DFT results

Zn3Mg2Te5 (space group I-4m2), -0.75% uniaxial strain along [110] by HSE06 => calculated direct gap E_g,dir 2.462 eV
V4Co4SiGe3 (space group P-43m) by HSE06 => calculated direct gap E_g,dir 1.949 eV
Al2InN3 (space group P-3m1), at 9 GPa by r2SCAN => calculated direct gap E_g,dir 3.837 eV
HgCuAgGeSe4 (space group I-4) by HSE06 => calculated direct gap E_g,dir 0.432 eV
Hf2SrRa2O7 (space group I4/mmm), on the lattice of Ba2SrHf2O7 by r2SCAN => calculated direct gap E_g,dir 4.239 eV
HgZnS2 (space group Pmn21), +0.75% biaxial strain in the (001) plane by M06-2X => calculated direct gap E_g,dir 3.926 eV
Ga2Al3P2Sb3 (space group R3m), at 6 GPa by HSE06 => calculated direct gap E_g,dir 1.197 eV
H2HgNCl (space group Pmma), -1% uniaxial strain along [010] by evGW@r²SCAN => calculated direct gap E_g,dir 5.606 eV
Ag2MgBaTe2F2 (space group P4mm) by HSE06 => calculated direct gap E_g,dir 1.037 eV
PbCd2Se3 (space group Imm2) by LDA => calculated direct gap E_g,dir 1.482 eV
CdSiP2 (space group I-42d), +1.2% uniaxial strain along [110] by r²SCAN+D4 => calculated direct gap E_g,dir 1.535 eV; vs measured: unstrained CdSiP2 (chalcopyrite, I-42d): smallest direct gap = 2.75 eV (300 K, A, B, C transitions unresolved, electroreflectance)
VNbO5 (space group Pmn21), +1.6% biaxial strain in the (001) plane by PBEsol => calculated direct gap E_g,dir 2.052 eV
AlInMgSe4 (space group I-4), +1.5% biaxial strain in the (110) plane, other dimensions held by AM05 => calculated direct gap E_g,dir 1.779 eV
InGaAsP (space group I212121) by r²SCAN+D3(BJ) => calculated direct gap E_g,dir 1.002 eV
Sn2HfS4Se2 (space group Cm), -2.4% biaxial strain in the (001) plane by PBEsol0 => calculated direct gap E_g,dir 2.223 eV
LiAgAl2Se4 (space group I-42m), +1.8% shear strain between [110] and [001] by DD-RSH-CAM => calculated direct gap E_g,dir 3.152 eV
ZnMgSeTe (space group Cc) by TPSSh => calculated direct gap E_g,dir 2.659 eV
NiAs-type magnesium telluride, +1.5% biaxial strain in the (0001) plane, other dimensions held by TASK => calculated direct gap E_g,dir 3.893 eV; vs measured: unstrained MgTe (F-43m): band gap = 3.6 eV
Sr3OS2 (space group P-3m1) by mBEEF => calculated direct gap E_g,dir 3.706 eV
La4Ba2SO7 (space group R3m), +1.5% biaxial strain in the (0001) plane by HSE06 => calculated direct gap E_g,dir 4.683 eV, E(ε) − E(0) 4.536 meV/atom, direction-averaged in-plane stress σ_ip (positive for tension) 2.221 GPa
YFrSe2 (space group R-3m) by r2SCAN => calculated direct gap E_g,dir 2.634 eV
GaAl3As2PSb (space group Pm) by HSE06 => calculated direct gap E_g,dir 0.947 eV
W2Mo2S7Se (space group P3m1) by GFN1-xTB (tight binding) (remark: doubtful: it relaxed to a cell whose proportions differ from the given one's by over 8%) => calculated direct gap E_g,dir 0.810 eV
AuBS2 (space group P21) by PBEsol => calculated direct gap E_g,dir 0.791 eV